Computed values

Experimentally, CaSO4 (Cmcm) has a volume of 12.71 Å³/atom (diffraction).
Task: estimate the SevenNet-l3i5 (machine-learned potential) result for CaSO4 (I41/a).
Answer: volume per atom 11.8 Å³ per atom

Task: estimate the DFT (r2SCAN) result for RbLiHgSe2 (I-4m2).
Answer: θ_D^el 166.5 K

Task: estimate the MACE-MPA-0 (machine-learned potential) result for VCu3 (Pm-3m).
Answer: volume per atom 12.8 Å³ per atom

Task: estimate the HSE06@PBE result for Li5PS4Cl2 (Amm2) (-4.5% uniaxial strain along [010], other dimensions held).
Answer: computed smallest direct gap 3.719 eV

Q: What does hybrid DFT (HSE06) give for LiAgScAlSe4 (Ama2)?
A: The computed electronic band gap is 1.32 eV.

Q: What does rigid-ion Morse (force field) give for LiNbO3-type zinc metatitanate (shear strain of +1.5% between the [0001] and [1-100] directions)?
A: The energy relative to the unstrained structure is 0.674 meV atom⁻¹ and the tangential stress is 1.422 GPa.

Task: estimate the PET-OMat-S (machine-learned potential) result for CeGa (Cmcm) ((001) biaxial strain, ε = +1%).
Answer: energy relative to the unstrained structure 1.457 meV atom⁻¹ and direction-averaged in-plane stress σ_ip (positive for tension) 0.896 GPa

Task: estimate the MACE-MPA-0 (machine-learned potential) result for Zr2MnIr2RuAl2 (P-4m2).
Answer: bulk elastic modulus 184 GPa

Q: What does BEEF-vdW give for InNi4 (Immm) (on the lattice of PtNi4)?
A: The density of states within about 0.2 eV of the Fermi energy is 1.254 states/eV per atom, the spin polarization near E_F is -52.34 % and the largest atomic spin magnetic moment is 0.377 μB.

Q: What does DFT (LDA) give for IrCo2Ni2Si10 (R3m)?
A: The ΔE_f is -0.54 eV/atom.

Task: estimate the HLE17 result for C4H5N3Se (P-1) (under 1.5 GPa pressure).
Answer: computed smallest direct gap 3.701 eV

Task: estimate the DFT (PBEsol) result for ordered Mg0.5Zn0.25Cd0.25O (C2/m).
Answer: bulk elastic modulus 158 GPa

Task: estimate the hybrid DFT (HSE06) result for Hf2MoPt (P4/mmm) (remark: without LO-TO splitting).
Answer: ω_max(Γ) 204 1/cm

Q: What does OFR2 give for ZrTiNi2Si2 (R3m) (on the lattice of ZrTiPt2Si2)?
A: The computed electronic band gap is 0.66 eV.

Q: What does N12 give for Hf2Ti2BiSb (I4mm)?
A: The density of states within about 0.2 eV of the Fermi energy is 0.598 states/eV per atom.

Task: estimate the PBEsol+DMFT result for Fe2Te (Cmcm).
Answer: maximum dynamically screened moment of a d shell in the paramagnetic state 0.486 μB, largest instantaneous d-shell moment m_inst 1.917 μB and mass enhancement factor 1.688

In experiments on GaTe (C2/m), the volume is 29.94 Å³/atom (diffraction).
Q: What does rev-vdW-DF2 give for h-gallium(II) telluride?
A: The volume per atom is 30.8 Å³ per atom.

Q: What does DFT (PBEsol) give for A15 V3Rh (remark: doubtful)?
A: The density of states within about 0.2 eV of the Fermi energy is 0.806 states/eV per atom.

Task: estimate the SOGGA result for PuS (P63/mmc) (started as NiAs type).
Answer: density of states within about 0.2 eV of the Fermi energy 2.752 states/eV per atom, average Fermi velocity 0.877 10⁵ m/s, spin polarization near E_F 87.46 %, largest atomic spin magnetic moment 5.342 μB and total-energy difference E − E_Pm-3m -24.66 meV atom⁻¹

Q: What does DFT (r2SCAN) give for La2Pd4GaAl3 (P-4m2) (-2.4% uniaxial strain along [001])?
A: The volume per atom is 19.6 Å³ per atom.

In the lab, Pt3Te4 (R-3m) at ambient pressure shows a volume of 23.21 Å³/atom (diffraction).
Q: What does DFT (r2SCAN) give for mitrofanovite Pt3Te4 (R-3m) (under 1 GPa pressure)?
A: The volume per atom is 23.9 Å³ per atom.

Task: estimate the hybrid DFT (HSE06) result for BaLuP2O8 (P-3m1) (under 2 GPa pressure).
Answer: volume per atom 15.4 Å³ per atom

Task: estimate the MS-B86bl result for Ta4N3 (I4/mmm).
Answer: volume per atom 11.7 Å³ per atom

When unstrained VCo3 (P6/mmm) is measured, the volume is 11.21 Å³/atom (diffraction).
Task: estimate the PET-MAD-S 1.6 (machine-learned potential) result for L12 VCo3 ((111) biaxial strain, ε = +3%).
Answer: volume per atom 11.0 Å³ per atom

Task: estimate the DFT (r2SCAN) result for La2FeNiO6 (R-3) (remark: doubtful: the run may have ended in a false, metastable or unconverged electronic or spin state).
Answer: volume per atom 11.4 Å³ per atom

Task: estimate the vdW-DF-cx result for ScInC3N6 (Cm) (remark: doubtful: it includes the strain energy of another functional's geometry).
Answer: ΔE_f -0.36 eV/atom

Q: What does DFT (r2SCAN) give for Pt2NiAl3 (P-4m2)?
A: The ΔE_f is -0.72 eV/atom.

Task: estimate the SevenNet-l3i5+D3(BJ) (machine-learned potential) result for CuAlTiSe4 (I-4).
Answer: ΔE_f -0.69 eV/atom

Q: What does HSE06+D3 give for C6H6Se4 (P21) (under 1.5 GPa pressure)?
A: The volume per atom is 13.0 Å³ per atom.

Q: What does LAK give for ordered CdS0.4Se0.2Te0.4 (I4mm)?
A: The optical reflectivity at a wavelength of 589 nm is 25.94 %, the refractive index at 589 nm is 3.054, the imaginary refractive index (589 nm) is 0.243, the refractive index at 193 nm is 1.889 and the imaginary refractive index (193 nm) is 1.694.

Q: What does DFT (r2SCAN) give for Ta5Ni (P4/mmm)?
A: The bulk elastic modulus is 208 GPa.

Task: estimate the DFT (r2SCAN) result for NiAu6Al (P4/mmm).
Answer: density of states within about 0.4 eV of the Fermi energy 0.450 states/eV per atom